Computed values

Task: estimate the PBE result for SnWSe5 (space group Pmn21) (at 2.5 GPa).
Answer: density 6.348 g/cm³, mean distance to the nearest neighbour 2.454 Å and mean distance from the Sn site to its 5 nearest neighbours 2.776 Å

Task: estimate the PBE+D3(BJ) result for nickel dioxide (NiO$_2$) (space group Cmcm).
Answer: density 5.388 g/cm³, mean distance to the nearest neighbour 1.852 Å, lattice constant a 2.775 Å, lattice constant b 10.16 Å, lattice constant c 3.964 Å and mean distance from the Ni site to its 4 nearest neighbours 1.866 Å

Q: What does PBEsol give for NiTa$_2$ (space group Fm$\bar{3}$m) (uniaxial strain ∥ [001]: +1.6%)?
A: The density is 13.64 g/cm³, the mean distance to the nearest neighbour is 2.553 Å, the shortest distance from Ta to its first shell of neighbours is 2.553 Å, the longest distance from Ta to its first shell of neighbours is 2.553 Å and the mean transverse strain is -0.566 %.

Q: What does rev-vdW-DF2 give for ordered In$_{0.5}$Ga$_{0.5}$Se (space group P4/ncc)?
A: The density is 5.504 g/cm³, the mean distance to the nearest neighbour is 2.594 Å, the lattice constant a is 8.189 Å, the lattice constant c is 6.163 Å and the shortest distance from Ga to another atom is 2.433 Å.

Task: estimate the r²SCAN result for Hf$_2$ZrCP (space group R3m).
Answer: density 9.476 g/cm³, mean distance to the nearest neighbour 2.399 Å, lattice constant a 3.429 Å, lattice constant c 25.35 Å and mean distance from the P site to its 6 nearest neighbours 2.554 Å

Task: estimate the PBEsol result for Co$_2$NiRh$_2$CuAl$_6$ (space group Pmm2).
Answer: density 6.846 g/cm³, mean distance to the nearest neighbour 2.480 Å, lattice constant a 2.887 Å, lattice constant b 4.122 Å, lattice constant c 12.39 Å and mean distance from the Rh site to its 14 nearest neighbours 2.695 Å

Experimentally, PdO (P42/mmc) has a density of 8.3 g/cm³.
Q: What does r²SCAN give for palladium(II) oxide (PdO) (space group P6$_3$mc)?
A: The density is 8.257 g/cm³, the mean distance to the nearest neighbour is 1.956 Å, the lattice constant a is 2.940 Å, the lattice constant c is 6.578 Å and the shortest distance from Pd to another atom is 1.956 Å.

Experimentally, SnS (Fm-3m) has a = 5.8 Å (diffraction). Experimentally, SnS (orthorhombic, Pnma) has a density of 5.08 g/cm³.
Q: What does PBEsol give for rock-salt SnS (space group Fm-3m)?
A: The density is 5.307 g/cm³, the mean distance to the nearest neighbour is 2.868 Å, the lattice constant a is 5.736 Å and the mean distance from the Sn site to its 6 nearest neighbours is 2.868 Å.

Q: What does PBEsol give for LiAuO (space group Cmme)?
A: The density is 8.426 g/cm³, the mean distance to the nearest neighbour is 1.892 Å, the lattice constant a is 6.317 Å, the lattice constant b is 6.596 Å, the lattice constant c is 4.160 Å and the mean distance from the Li site to its 2 nearest neighbours is 1.833 Å.

Task: estimate the PBEsol result for Sc$_2$BN$_3$ (space group P4/mmm).
Answer: density 3.904 g/cm³, mean distance to the nearest neighbour 1.868 Å, lattice constant a 3.082 Å, lattice constant c 12.78 Å and mean distance from the B site to its 6 nearest neighbours 2.154 Å

As measured, RuAl (Pm-3m) has a density of 7.95 g/cm³ (B2) and a = 2.992 Å (diffraction).
Task: estimate the r²SCAN result for B2 RuAl (space group Pm-3m).
Answer: density 8.019 g/cm³, mean distance to the nearest neighbour 2.583 Å, lattice constant a 2.982 Å and mean distance from the Al site to its 8 nearest neighbours 2.583 Å

Q: What does r²SCAN give for Sc4In3YN8 (space group Pm)?
A: The density is 6.103 g/cm³, the mean distance to the nearest neighbour is 2.279 Å, the lattice constant a is 5.673 Å, the lattice constant b is 3.279 Å, the lattice constant c is 10.77 Å and the β of the conventional cell is 99.99 °.

Experimentally, NaS (α, Na2O2 type, P-62m) has a density of 2.01 g/cm³.
Q: What does PBEsol give for sodium disulfide (NaS) (space group Pm$\bar{3}$m)?
A: The density is 2.442 g/cm³, the mean distance to the nearest neighbour is 2.897 Å, the lattice constant a is 3.345 Å and the shortest distance from Na to another atom is 2.897 Å.

Task: estimate the PBEsol result for Ag$_2$HfMoO$_6$ (space group R$\bar{3}$).
Answer: density 8.144 g/cm³, mean distance to the nearest neighbour 2.018 Å, lattice constant a 5.463 Å, lattice constant c 13.87 Å and mean distance from the Ag site to its first shell of neighbours 2.474 Å

Task: estimate the PBE result for ScAlB4 (space group Pmmm).
Answer: density 3.453 g/cm³, mean distance to the nearest neighbour 1.980 Å, lattice constant a 3.097 Å, lattice constant b 3.395 Å, lattice constant c 5.268 Å and mean distance from the Sc site to its 12 nearest neighbours 2.464 Å

Task: estimate the PBE+D3(BJ) result for MoReSe$_4$ (space group P$\bar{3}$m1).
Answer: density 8.531 g/cm³, mean distance to the nearest neighbour 2.521 Å, lattice constant a 3.265 Å, lattice constant c 25.22 Å and mean distance from the Se site to its 3 nearest neighbours 2.524 Å